Calculated properties

Y$_{2}$CoNiIn$_{4}$ (Amm2, No. 38); r²SCAN; density of states within about 0.4 eV of the Fermi level: 0.636 states/eV per atom; highest zone-centre vibration of the computed cell: 203.6 cm⁻¹; energy of mixing from YNiIn2 and YCoIn2 in the Cmcm structure: -1.273 meV/atom
Ag3SeO4F (P-43m); GGA-PBEsol (remark: without LO-TO splitting); highest zone-center phonon frequency: 761 cm-1
Lu$_{2}$C$_{3}$N$_{6}$ (R32, No. 155), biaxial ε$_{∥}$ = +1.5%, (10$\bar{1}$0) plane; r²SCAN; static dielectric constant: 8.8
ZrSe$_{5}$ (Cmcm, No. 63), -2.4% axial strain along [001] at fixed cross-section; r2SCAN+D3(BJ); energy relative to the unstrained cell: 3.915 meV/atom; uniaxial stress, positive in tension: -2.057 GPa
Si$_{2}$SSe$_{3}$ (C2, No. 5); r²SCAN; formation energy: -0.57 eV/atom
Mg$_{2}$Cd$_{2}$SSe$_{2}$Te (Amm2, No. 38); r²SCAN; formation energy: -1.04 eV/atom
SrAl$_{2}$O$_{4}$ (strontium aluminate) (C2, No. 5), biaxial ε$_{∥}$ = -0.75%, (010) plane; r²SCAN (remark: without LO-TO splitting); highest zone-center phonon frequency: 928 cm-1
YAgTeSe (Cmm2, No. 35); GGA-PBEsol; formation energy: -1.06 eV/atom
ZrPtS$_{3}$Te (P3m1, No. 156); optB88-vdW; volume: 23.3 Å³/atom
CaLaPS (R3m, No. 160); GGA-PBEsol; highest zone-centre vibration of the computed cell: 271.3 cm⁻¹
Cs$_{2}$Rb$_{2}$NaLi$_{3}$S$_{4}$ (Fmm2, No. 42); r2SCAN+D3(BJ)-ATM (remark: doubtful: it includes the strain energy of another functional's geometry); formation energy: -1.42 eV/atom
BaMgPt2Si (I-4m2); LDA; density of states within about 0.2 eV of the Fermi level: 0.534 states/eV per atom
Mg$_{2}$CdHgTe$_{4}$ (I$\bar{4}$, No. 82); PBEsol+D3; formation energy: -0.48 eV/atom
In$_{4}$Co$_{4}$BiSb$_{3}$ (P$\bar{4}$3m, No. 215), uniaxial strain ∥ [110]: +2%; HSE06; volume: 19.5 Å³/atom
Rb$_{2}$FCl (R$\bar{3}$m, No. 166); r²SCAN (remark: without LO-TO splitting); highest zone-center phonon frequency: 190 cm-1
stannite copper cadmium tin selenide (I$\bar{4}$2m, No. 121), biaxial ε$_{∥}$ = -1.2%, (100) plane; GGA-PBEsol; volume: 23.8 Å³/atom; vs experiment: unstrained Cu2CdSnSe4 (I-42m): volume = 24.26 Å³/atom (diffraction)
VPO5 (P4/nmm); HSE06+D3; theoretical smallest direct gap: 3.389 eV
ZrHfSe$_{2}$Te$_{2}$ (P2/m, No. 10); LDA; density of states within about 0.2 eV of the Fermi level: 0.235 states/eV per atom
Cs2Cu2Cl2IBr (Amm2), +4.5% uniaxial strain along [001]; PET-MAD-S 1.6 (machine-learned potential) (remark: without LO-TO splitting); highest zone-center phonon frequency: 244 cm-1
Ba$_{3}$Fe$_{2}$PbS$_{9}$ (P$\bar{3}$m1, No. 164); r2SCAN-L; theoretical band gap: 0.00 eV
Ta2WMoC4 (Pmm2); WC; density of states within about 0.2 eV of the Fermi level: 0.540 states/eV per atom
BaSr$_{2}$ZrAl$_{2}$O$_{9}$ (P$\bar{3}$m1, No. 164); optB88-vdW; formation energy: -3.26 eV/atom
Mn8N (Fm-3m); GGA-PBEsol (remark: doubtful); elastic constant C44: 183.4 GPa; largest spin moment on one atom: 2.060 μB; Poisson's ratio (Hill average): 0.257; longitudinal speed of sound in a polycrystal: 7.069 km/s; transverse speed of sound in a polycrystal: 4.043 km/s; elastic Debye temperature: 619.0 K
Ba$_{2}$RuAlO$_{6}$ (Fm$\bar{3}$m, No. 225); SevenNet-l3i5 (machine-learned potential) (remark: not the ground state; doubtful: the differences between the cells may be largely numerical noise or rounding; without LO-TO splitting); highest zone-center phonon frequency: 681 cm-1